Calculations on LaCuAl2Ga (I4mm) with DFT (PBEsol) yield a near-Fermi-level density of states (DOS, window half-width ≈ 0.2 eV) of 0.285 states/eV per atom, a polycrystalline shear modulus in the Voigt-Reuss-Hill approximation of 58.58 GPa, an aggregate Young's modulus Y (VRH) of 144.5 GPa, an elastic constant C11 of 159.9 GPa, an elastic constant C12 of 41.19 GPa and an elastic constant C13 of 68.00 GPa. Calculations on Mn2FeAl3 (P4/mmm) (+4.5% shear strain between [001] and [110]) with SevenNet-0 (machine-learned potential) (remark: without LO-TO splitting) yield a highest optical phonon frequency at Γ of 319 1/cm. With DFT (PBEsol), we obtain for monoclinic Ac4N2Te3 (C2/m, #12) a ρ_calc of 7.941 g/cc, a ⟨dNN⟩ of 2.662 Å, an a-axis lattice constant of 14.69 Å, a lattice parameter b of 4.382 Å, a c of 10.03 Å and a β angle of the conventional unit cell of 121.3 degrees. Calculations on awaruite (Ni3Fe) with hybrid DFT (HSE06) yield an atomic volume of 11.3 Å3/atom. In experiments on it, the volume is 11.14 Å³/atom (diffraction). With DFT (PBEsol), we obtain for half-Heusler TaIrSn an E_f of -0.51 eV per atom. Calculations on orthorhombic K2Pt3Te4 (Fmmm, #69) with DFT (PBEsol) (remark: doubtful) yield a total (electronic + ionic) dielectric constant of 17.2. Calculations on LiHClBr (Cm) with MS-PBEl yield an atomic volume of 25.3 Å3/atom. Calculations on cubic Ba2LuAsO6 (Fm-3m, #225) with DFT (r2SCAN) yield a total (electronic + ionic) dielectric constant of 18.9.